Computed values

orthorhombic HfTa2TiSi2 in Pmc2_1, No. 26
functional: MACE-MPA-0 (machine-learned potential)
average volume per atom: 17 Å^3/atom

B5P2AsSb2 in Imm2
functional: r2SCAN
average volume per atom: 14 Å^3/atom

tetragonal Mn3Si4 in I4/mmm, No. 139
functional: PBEsol
average volume per atom: 11 Å^3/atom

rhombohedral CsAcS2 in R3m, No. 160
functional: r2SCAN
average volume per atom: 35 Å^3/atom

cubic PuRu in Pm-3m, No. 221
functional: PBEsol
remark: doubtful
average volume per atom: 18 Å^3/atom
experiment: volume 19.03 Å³/atom (diffraction)

monoclinic Zr2Ir2FeCo in C2/m, No. 12
functional: r2SCAN
average volume per atom: 16 Å^3/atom

Ti5Pt3 in Cmmm
functional: r2SCAN
average volume per atom: 16 Å^3/atom

rhombohedral LaOF in R-3m
functional: r2SCAN
average volume per atom: 16 Å^3/atom
experiment: volume 15.96 Å³/atom (diffraction)

hexagonal BaBrI in P-62m, No. 189
functional: PET-OMat-S+D3(BJ) (machine-learned potential)
average volume per atom: 37 Å^3/atom

tetragonal FrAlGe in P4/nmm, No. 129
functional: r2SCAN
average volume per atom: 32 Å^3/atom

La2Ni2O5 in P42/m
functional: TM
average volume per atom: 13 Å^3/atom

trigonal CsRb2Na15As6 in P31m, No. 157
functional: r²SCAN+rVV10
average volume per atom: 29 Å^3/atom

Mg2Au3Ag4 in C2/m
functional: r2SCAN
average volume per atom: 17 Å^3/atom

orthorhombic SiGe2 in C222_1, No. 20
functional: PET-OMAD-S (machine-learned potential)
average volume per atom: 19 Å^3/atom

TaNbGa in Fmm2
functional: PBEsol
average volume per atom: 17 Å^3/atom

orthorhombic Ti4ZnAlC2 in Amm2, No. 38
functional: r2SCAN
average volume per atom: 14 Å^3/atom